Simulation summary

YSc$_{4}$InN$_{6}$ (P-3m1) by DFT-PBEsol → shear modulus (VRH average) 133.6 GPa, isotropic Young's modulus in the Voigt–Reuss–Hill (VRH) scheme 327.3 GPa, elastic constant C$_{11}$ 391.2 GPa, elastic constant C$_{12}$ 106.8 GPa, elastic constant C$_{13}$ 98.96 GPa
MnCo$_{2}$Zn$_{4}$ (R-3m) by MACE-MPA-0 (machine-learned potential) → shear modulus (VRH average) 47.33 GPa, isotropic Young's modulus in the Voigt–Reuss–Hill (VRH) scheme 124.6 GPa, elastic constant C$_{11}$ 230.1 GPa, elastic constant C$_{12}$ 93.18 GPa, elastic constant C$_{13}$ 40.90 GPa, elastic constant C$_{33}$ 216.7 GPa
GaAlAsSb (Pmm2) by DFT-PBEsol → shear modulus (VRH average) 34.18 GPa, isotropic Young's modulus in the Voigt–Reuss–Hill (VRH) scheme 86.20 GPa, Poisson's ratio (Hill) 0.261, empirically predicted hardness H$_{V}$ 5.161 GPa, longitudinal sound velocity v$_{l}$ (polycrystalline) 4.733 km s⁻¹, transverse elastic wave velocity in the polycrystal 2.691 km s⁻¹
BaPb3Ga4O10 (P1) by DFT-PBEsol → shear modulus (VRH average) 28.89 GPa, isotropic Young's modulus in the Voigt–Reuss–Hill (VRH) scheme 75.10 GPa, Poisson's ratio (Hill) 0.300, longitudinal sound velocity v$_{l}$ (polycrystalline) 3.736 km s⁻¹, transverse elastic wave velocity in the polycrystal 1.998 km s⁻¹
ordered Ga$_{0.2}$Sc$_{0.8}$N (I-4) by PET-MAD-S 1.6 (machine-learned potential) → shear modulus (VRH average) 44.21 GPa, isotropic Young's modulus in the Voigt–Reuss–Hill (VRH) scheme 120.2 GPa, elastic constant C$_{11}$ 189.5 GPa, elastic constant C$_{12}$ 108.9 GPa, elastic constant C$_{13}$ 129.2 GPa, elastic constant C$_{33}$ 172.3 GPa
InGa$_{3}$Al$_{2}$As$_{6}$ (Pmm2) by DFT-r2SCAN → shear modulus (VRH average) 42.58 GPa, isotropic Young's modulus in the Voigt–Reuss–Hill (VRH) scheme 106.4 GPa, Poisson's ratio (Hill) 0.249, empirically predicted hardness H$_{V}$ 6.430 GPa, longitudinal sound velocity v$_{l}$ (polycrystalline) 5.136 km s⁻¹
Sc$_{5}$AlN$_{6}$ (Pmmm) by DFT-PBEsol → shear modulus (VRH average) 162.4 GPa, isotropic Young's modulus in the Voigt–Reuss–Hill (VRH) scheme 390.0 GPa, Poisson's ratio (Hill) 0.200, longitudinal sound velocity v$_{l}$ (polycrystalline) 10.00 km s⁻¹, transverse elastic wave velocity in the polycrystal 6.122 km s⁻¹, θ$_{D}$^el 912.6 K
Na$_{2}$LiRhCl$_{6}$ (R3) by MACE-MPA-0 (machine-learned potential) → shear modulus (VRH average) 8.84 GPa, isotropic Young's modulus in the Voigt–Reuss–Hill (VRH) scheme 22.69 GPa, elastic constant C$_{11}$ 36.02 GPa, elastic constant C$_{12}$ 12.40 GPa, elastic constant C$_{13}$ 8.04 GPa, elastic constant C$_{33}$ 29.98 GPa
AuPdAgIn (Pmmm) by MACE-MPA-0 (machine-learned potential) → shear modulus (VRH average) 28.59 GPa, isotropic Young's modulus in the Voigt–Reuss–Hill (VRH) scheme 78.72 GPa, Poisson's ratio (Hill) 0.377, longitudinal sound velocity v$_{l}$ (polycrystalline) 3.447 km s⁻¹, transverse elastic wave velocity in the polycrystal 1.532 km s⁻¹, θ$_{D}$^el 196.7 K
ruthenium aluminide (R-3m) by PET-OMAD-S (machine-learned potential) → shear modulus (VRH average) 98.94 GPa, isotropic Young's modulus in the Voigt–Reuss–Hill (VRH) scheme 255.6 GPa, elastic constant C$_{11}$ 299.8 GPa, elastic constant C$_{12}$ 157.2 GPa, elastic constant C$_{44}$ 123.2 GPa, Poisson's ratio (Hill) 0.292 [observed: RuAl (Pm-3m): shear modulus = 106 GPa (polycrystal, experimental column of Table 8), Young's modulus = 267 GPa, Poisson's ratio = 0.28 (polycrystal, experimental column of Table 8)]
AlNbO4 (P2/c) by DFT-r2SCAN → shear modulus (VRH average) 96.30 GPa, isotropic Young's modulus in the Voigt–Reuss–Hill (VRH) scheme 252.2 GPa, Poisson's ratio (Hill) 0.309, longitudinal sound velocity v$_{l}$ (polycrystalline) 8.290 km s⁻¹, transverse elastic wave velocity in the polycrystal 4.355 km s⁻¹
LiFeI$_{4}$ (I-4) by PET-OMat-S (machine-learned potential) → shear modulus (VRH average) 2.20 GPa, isotropic Young's modulus in the Voigt–Reuss–Hill (VRH) scheme 5.39 GPa, highest Γ-point phonon frequency of the simulation cell 260.3 cm⁻¹, Poisson's ratio (Hill) 0.229, longitudinal sound velocity v$_{l}$ (polycrystalline) 1.309 km s⁻¹, transverse elastic wave velocity in the polycrystal 0.776 km s⁻¹
InGaAlP3 (Imm2) by GFN1-xTB (tight binding) → shear modulus (VRH average) 33.38 GPa, isotropic Young's modulus in the Voigt–Reuss–Hill (VRH) scheme 86.72 GPa, Poisson's ratio (Hill) 0.299, empirically predicted hardness H$_{V}$ 5.041 GPa, longitudinal sound velocity v$_{l}$ (polycrystalline) 5.654 km s⁻¹, transverse elastic wave velocity in the polycrystal 3.028 km s⁻¹
InGa$_{2}$AlSb$_{4}$ (I-42m) by DFT-PBEsol → shear modulus (VRH average) 27.26 GPa, isotropic Young's modulus in the Voigt–Reuss–Hill (VRH) scheme 69.15 GPa, elastic constant C$_{11}$ 74.79 GPa, elastic constant C$_{12}$ 36.85 GPa, elastic constant C$_{13}$ 37.05 GPa, elastic constant C$_{33}$ 76.15 GPa
Hg2CdZnTe4 (I-4) by DFT (LDA) → shear modulus (VRH average) 17.11 GPa, isotropic Young's modulus in the Voigt–Reuss–Hill (VRH) scheme 45.91 GPa, elastic constant C$_{11}$ 62.15 GPa, elastic constant C$_{12}$ 41.17 GPa, elastic constant C$_{13}$ 41.25 GPa, elastic constant C$_{33}$ 62.25 GPa
NaSrP (F-43m) by PET-OMAD-S (machine-learned potential) → shear modulus (VRH average) 13.10 GPa, isotropic Young's modulus in the Voigt–Reuss–Hill (VRH) scheme 34.11 GPa, elastic constant C$_{11}$ 54.02 GPa, elastic constant C$_{12}$ 16.12 GPa, elastic constant C$_{44}$ 10.19 GPa, Poisson's ratio (Hill) 0.302
La$_{3}$CoSn (Pm-3m) by SevenNet-l3i5 (machine-learned potential) → shear modulus (VRH average) 11.79 GPa, isotropic Young's modulus in the Voigt–Reuss–Hill (VRH) scheme 32.66 GPa, elastic constant C$_{11}$ 61.86 GPa, elastic constant C$_{12}$ 40.31 GPa, elastic constant C$_{44}$ 12.52 GPa, Poisson's ratio (Hill) 0.385
ordered Ta$_{0.25}$Nb$_{0.75}$Pd$_{2}$ (C2/m) by PET-MAD-S 1.6 (machine-learned potential) → shear modulus (VRH average) 69.03 GPa, isotropic Young's modulus in the Voigt–Reuss–Hill (VRH) scheme 184.7 GPa, highest Γ-point phonon frequency of the simulation cell 242.6 cm⁻¹, mixing energy relative to TaPd$_{2}$ and NbPd$_{2}$ in the Immm structure -0.268 meV atom⁻¹, Poisson's ratio (Hill) 0.338, longitudinal sound velocity v$_{l}$ (polycrystalline) 4.919 km s⁻¹
In$_{2}$SSe$_{2}$ (Cm) by SevenNet-0 (machine-learned potential) → shear modulus (VRH average) 10.23 GPa, isotropic Young's modulus in the Voigt–Reuss–Hill (VRH) scheme 25.34 GPa, Poisson's ratio (Hill) 0.239, longitudinal sound velocity v$_{l}$ (polycrystalline) 2.550 km s⁻¹, transverse elastic wave velocity in the polycrystal 1.493 km s⁻¹, θ$_{D}$^el 157.9 K
RbCaSbBr6 (P312) by DFT-PBEsol → shear modulus (VRH average) 3.98 GPa, isotropic Young's modulus in the Voigt–Reuss–Hill (VRH) scheme 10.62 GPa, elastic constant C$_{11}$ 22.67 GPa, elastic constant C$_{12}$ 13.56 GPa, elastic constant C$_{13}$ 8.02 GPa
InSbO3 (R3m) by MACE-MPA-0 (machine-learned potential) → shear modulus (VRH average) 15.26 GPa, isotropic Young's modulus in the Voigt–Reuss–Hill (VRH) scheme 42.40 GPa, elastic constant C$_{11}$ 133.5 GPa, elastic constant C$_{12}$ 83.25 GPa, elastic constant C$_{13}$ 26.84 GPa, elastic constant C$_{33}$ 78.05 GPa
Sc$_{2}$InAlN$_{4}$ (Pm) by DFT-PBEsol → shear modulus (VRH average) 51.67 GPa, isotropic Young's modulus in the Voigt–Reuss–Hill (VRH) scheme 138.3 GPa, Poisson's ratio (Hill) 0.338, longitudinal sound velocity v$_{l}$ (polycrystalline) 6.862 km s⁻¹, transverse elastic wave velocity in the polycrystal 3.393 km s⁻¹
ordered GeS$_{0.25}$Se$_{0.75}$ (R-3m) by DFT-r2SCAN → shear modulus (VRH average) 48.91 GPa, isotropic Young's modulus in the Voigt–Reuss–Hill (VRH) scheme 116.8 GPa, elastic constant C$_{11}$ 124.5 GPa, elastic constant C$_{12}$ 26.00 GPa, elastic constant C$_{13}$ 40.92 GPa, elastic constant C$_{33}$ 109.2 GPa
Ba2CuO2F (R-3m) by SevenNet-l3i5 (machine-learned potential) → shear modulus (VRH average) 11.36 GPa, isotropic Young's modulus in the Voigt–Reuss–Hill (VRH) scheme 31.19 GPa, elastic constant C$_{11}$ 63.81 GPa, elastic constant C$_{12}$ 41.47 GPa, elastic constant C$_{13}$ 31.53 GPa, elastic constant C$_{33}$ 44.11 GPa